{"formula": "Cl6 H1 Ru1", "sg": "C2/m, No. 12", "case": "at 2 GPa", "xc": "SCAN", "magnetic moment [μ_B/atom]": 0.0}
{"formula": "Mn1 Pb2", "sg": "I4/mcm, No. 140", "case": "+3% shear strain between [110] and [001]", "xc": "LDA", "magnetic moment [μ_B/atom]": 0.0}
{"formula": "Fe1 Mn2 Pd1", "sg": "Pmm2, No. 25", "case": "at 4 GPa", "xc": "PBEsol", "remark": "doubtful", "magnetic moment [μ_B/atom]": 0.3}
{"formula": "Co1 Fe1 Re1", "sg": "P3m1, No. 156", "xc": "r²SCAN", "magnetic moment [μ_B/atom]": 1.5}
{"formula": "Ti2CoGa3", "sg": "P4/mmm", "xc": "PBEsol", "magnetic moment [μ_B/atom]": 0.1}
{"formula": "SrCuO6I", "sg": "P312", "case": "-0.75% uniaxial strain along [1-100]", "xc": "r²SCAN", "remark": "doubtful: two programs disagree under PBEsol", "magnetic moment [μ_B/atom]": 0.2}
{"formula": "HfRhCo4", "sg": "F-43m", "case": "on the lattice of NbRhCo4", "xc": "r²SCAN+rVV10", "magnetic moment [μ_B/atom]": 1.2}
{"formula": "Co1 Fe1 Si1 Ti1", "sg": "F-43m, No. 216", "case": "+1.5% biaxial strain in the (001) plane", "observed": "unstrained Co1 Fe1 Si1 Ti1 (F-43m): saturation moment per atom = 0.3108 μB (magnetometry)", "xc": "HSE06", "magnetic moment [μ_B/atom]": 0.2}
{"formula": "Ca3 O4 V1", "sg": "Cmmm, No. 65", "xc": "MS2", "remark": "not the ground state", "magnetic moment [μ_B/atom]": 0.4}
{"formula": "Au2 Cr1", "sg": "P63/mmc, No. 194", "xc": "HSE06", "remark": "not the ground state", "magnetic moment [μ_B/atom]": 1.5}
{"formula": "VRuCuZn", "sg": "F-43m", "xc": "r²SCAN", "magnetic moment [μ_B/atom]": 0.3}
{"formula": "Mn1 Se4 Sn1 Tl2", "sg": "I-42m, No. 121", "case": "on the lattice of Tl2MnSnTe4", "xc": "r²SCAN", "magnetic moment [μ_B/atom]": 0.0}
{"formula": "Fe2 Mg1 Pb2 S5", "sg": "R3m, No. 160", "xc": "PBEsol", "magnetic moment [μ_B/atom]": 0.8}
{"formula": "Cr1 Cu1 Te4", "sg": "P2/m, No. 10", "xc": "LDA", "magnetic moment [μ_B/atom]": 0.4}
{"formula": "CmCo2", "sg": "Fd-3m, No. 227", "xc": "optB86b-vdW", "remark": "not the ground state; doubtful: the run may have ended in a false, metastable or unconverged electronic or spin state", "magnetic moment [μ_B/atom]": 0.0}
{"formula": "Cl2 Mn1 O2 Sr2", "sg": "I4/mmm, No. 139", "case": "+1.6% uniaxial strain along [001]", "xc": "HSE06", "magnetic moment [μ_B/atom]": 0.7}
{"formula": "ordered MnFeHf0.5Zr0.5Si2", "sg": "C222, No. 21", "xc": "HSE06", "magnetic moment [μ_B/atom]": 1.2}
{"formula": "Co1 Mo1 Pt2", "sg": "Cmcm, No. 63", "xc": "HISS", "magnetic moment [μ_B/atom]": 0.8}
{"formula": "Co3 Mo1", "sg": "Pmmn, No. 59", "xc": "r²SCAN", "magnetic moment [μ_B/atom]": 0.5}
{"formula": "1T-vanadium diselenide", "sg": "P-3m1, No. 164", "xc": "vdW-DF-cx", "magnetic moment [μ_B/atom]": 0.2}
{"formula": "NiSnF6", "sg": "R-3", "case": "at 10 GPa", "xc": "MS-PBEl", "magnetic moment [μ_B/atom]": 0.2}
{"formula": "F6 In2 Mn1 Zn1", "sg": "Fm-3m, No. 225", "xc": "rev-vdW-DF2", "magnetic moment [μ_B/atom]": 0.5}
{"formula": "D019 Fe3Sn", "sg": "P63/mmc", "case": "-2.4% biaxial strain in the (0001) plane", "observed": "Fe3Sn (P63/mmc): net moment = 1.7 μB/atom (at 2 K, by SQUID magnetometry, on a single crystal)", "xc": "PBEsol", "magnetic moment [μ_B/atom]": 1.6}
{"formula": "Cr1 F6 Mg1", "sg": "R-3, No. 148", "xc": "vdW-DF-cx", "magnetic moment [μ_B/atom]": 0.2}
{"formula": "cesium hexafluorocobaltate(IV) (Cs2CoF6)", "sg": "Fm-3m, No. 225", "xc": "LDA+U", "magnetic moment [μ_B/atom]": 0.6}
{"formula": "Sr6AlFeO2", "sg": "Fm-3m", "case": "-0.5% uniaxial strain along [111]", "xc": "optB88-vdW+U", "magnetic moment [μ_B/atom]": 0.2}
{"formula": "Ba1 Mn1 O6 Sr1 W1", "sg": "F-43m, No. 216", "xc": "PBEsol+U+SOC", "magnetic moment [μ_B/atom]": 0.5}
{"formula": "Ga1 Mn1", "sg": "Cmcm, No. 63", "case": "+1.2% shear strain between [100] and [010]", "xc": "r²SCAN+rVV10", "magnetic moment [μ_B/atom]": 1.7}
{"formula": "MnSc2S2Se2", "sg": "P1", "xc": "BEEF-vdW", "magnetic moment [μ_B/atom]": 0.7}
{"formula": "Al1 Ni7", "sg": "I4/mmm, No. 139", "case": "+1.5% biaxial strain in the (100) plane", "xc": "MS-B86bl", "magnetic moment [μ_B/atom]": 0.5}
{"formula": "Co1 Ni1 Pt2", "sg": "P2/m, No. 10", "xc": "WC", "magnetic moment [μ_B/atom]": 0.8}
{"formula": "Bi2 Br1 O4 Tm1", "sg": "P4/mmm, No. 123", "case": "-1.5% biaxial strain in the (001) plane", "xc": "r²SCAN", "magnetic moment [μ_B/atom]": 0.2}